First-principles data

formula, space group, theory, V/N [Å³/atom], observed
Hf5Mn4Ir, P4/mmm, r²SCAN, 16.6, -
Sc2TiNi2, Immm, r²SCAN, 16.8, -
Sr2Au3Zn4Ga, P-4m2, r²SCAN, 21.0, -
Ta3WIr4, Pmmm, r²SCAN, 15.6, -
PtIn2, C2/m, r²SCAN, 20.9, PtIn2 (Fm-3m): volume = 21.37 Å³/atom (diffraction)
SrCu2(TeO3)2Cl2, P2_1, r²SCAN+U, 16.7, -
Mn5Ge3B, P6_3/mcm, r²SCAN, 12.4, -
Ti4AgC3, P6_3/mmc, r²SCAN, 12.2, -
In5Sn3, P4/mmm, r²SCAN, 26.8, -
LiSrRhF6, P312, r²SCAN, 13.8, -
Cs3KAg2As2, Pm, r²SCAN+rVV10, 34.2, -
Sc6Co5Ru, Immm, r²SCAN, 15.6, -
VFeNiSi, F-43m, r²SCAN, 11.4, -
C19H14FeNO3Re, P-1, r²SCAN+rVV10, 10.2, -
Mn2AuGe2, Pmma, r²SCAN, 16.3, -
Cs4CmO5, I4, r²SCAN, 24.4, -